the cerium titanium phosphide Ce3TiP5 (P6_3/mcm) was studied in DFT (PBE), where its atomic volume equals 19 Å^3/atom. Within DFT (PBE), TiTa4SiC4 (P63mc) is found to have an atomic volume of 12 Å^3/atom. the cesium barium germanide Cs2BaGe4 (R3m) was studied in r2SCAN meta-GGA, where its atomic volume equals 36 Å^3/atom. the magnesium tungsten nitride Mg3WN4 (Fmm2) was studied in HSE06 hybrid DFT, where its atomic volume equals 10 Å^3/atom. Within DFT (PBE), Mn2Ni4InSn intermetallic (R-3m) is found to have an atomic volume of 14 Å^3/atom. TaNbNi4 intermetallic (P4/mmm) was studied in r2SCAN meta-GGA, where its atomic volume equals 13 Å^3/atom. the thallium lanthanum chloride TlLa2Cl7 (R3) was studied in HSE06 hybrid DFT, where its atomic volume equals 35 Å^3/atom. Within r2SCAN+rVV10, the sodium selenide NaSe (P6_3/mmc) is found to have an atomic volume of 25 Å^3/atom. βII-Li3VO4 was studied in r2SCAN meta-GGA, where its atomic volume equals 10 Å^3/atom. As measured, it has a volume of 10.65 Å³/atom (diffraction). Ag2AuIn5Bi intermetallic (P3m1) was studied in r2SCAN meta-GGA, where its atomic volume equals 25 Å^3/atom. the zirconium platinum antimonide ZrPtSb (F-43m) was studied in DFT (PBE), where its atomic volume equals 22 Å^3/atom. the lithium manganese chloride Li5MnCl7 (P2/m) was studied in r2SCAN+U+rVV10, where its atomic volume equals 19 Å^3/atom. UNiSn intermetallic (F-43m) was studied in r2SCAN meta-GGA, where its atomic volume equals 22 Å^3/atom. As measured, it has a volume of 21.74 Å³/atom (diffraction). the lithium ruthenium oxide LiRuO2 (Pnnm) was studied in r2SCAN meta-GGA, where its atomic volume equals 9 Å^3/atom. Within r2SCAN meta-GGA, RbMnCoH6 (Imma) is found to have an atomic volume of 10 Å^3/atom. Within r2SCAN meta-GGA, Ni4As3P5 (R3) is found to have an atomic volume of 14 Å^3/atom. Within r2SCAN meta-GGA, Pb2P2Se6 (P2_1/c) is found to have an atomic volume of 27 Å^3/atom. the gadolinium ruthenium boride GdRu2B2 (Fddd) was studied in r2SCAN meta-GGA, where its atomic volume equals 14 Å^3/atom. Within DFT (PBE), Ba2Cr4SiAs3 (P4mm) is found to have an atomic volume of 22 Å^3/atom. Within r2SCAN meta-GGA, the uranium ruthenium silicide URuSi (Pnma) is found to have an atomic volume of 18 Å^3/atom. the radium titanium oxide RaTiO3 (P4mm) was studied in r2SCANh, where its atomic volume equals 14 Å^3/atom. KPt2Ga3 intermetallic (R-3m) was studied in HSE06+D3, where its atomic volume equals 21 Å^3/atom. Within r2SCAN meta-GGA, BaYO(BO3) (P-6) is found to have an atomic volume of 14 Å^3/atom. Within DFT (PBE), Al(CN2)(NH2) (I2_12_12_1) is found to have an atomic volume of 16 Å^3/atom.